Formula	Symmetry	System	measured	Functional	Remark	Result
trigonal Pb5ZnS6	No. 164	-	-	HSE	-	theoretical E_g^dir 0.876 eV; harmonic average of the effective mass of holes over crystal directions 0.171 m₀
HfSnPt2Se8	P2/m	+2.4% uniaxial strain along [100], other dimensions held	-	HSE06+D3(BJ)	-	theoretical E_g^dir 0.894 eV; E_strained − E_unstrained 4.915 meV/atom; uniaxial stress (+ tensile, − compressive) 2.919 GPa
monoclinic Sr2PbO4	No. 11	-	Sr2PbO4 (orthorhombic Pbam): band gap = 1.75 eV (powder, 300 K, UV-Vis diffuse reflectance)	HSE	-	theoretical E_g^dir 3.078 eV
CaPdP2O6	R3	-	-	HISS	-	theoretical E_g^dir 3.726 eV
tetragonal Li2PbGeS4	No. 121	-	-	HSE	-	theoretical E_g^dir 3.092 eV
triclinic ordered InAl0.5Ga0.5Se3	No. 1	at 8 gigapascals	-	r²SCANh	-	theoretical E_g^dir 2.117 eV
rhombohedral B4PAsSb2	No. 160	uniaxial strain ε = -1% along [11-20]	-	HSE	-	theoretical E_g^dir 2.022 eV; E_strained − E_unstrained 1.294 meV/atom; uniaxial stress (+ tensile, − compressive) -2.766 GPa
orthorhombic ordered Sn0.5Ge0.4Si0.1	No. 44	at 4 gigapascals	-	HSE	doubtful	theoretical E_g^dir 0.283 eV